Calculated properties

LiZnN (F-43m, No. 216) | DFT (r2SCAN) | atomic volume: 9.6 A^3/atom [experimental value: volume 9.67 Å³/atom (diffraction)]
cubic double perovskite Sr2AlNbO6 | DFT (r2SCAN) | atomic volume: 11.8 A^3/atom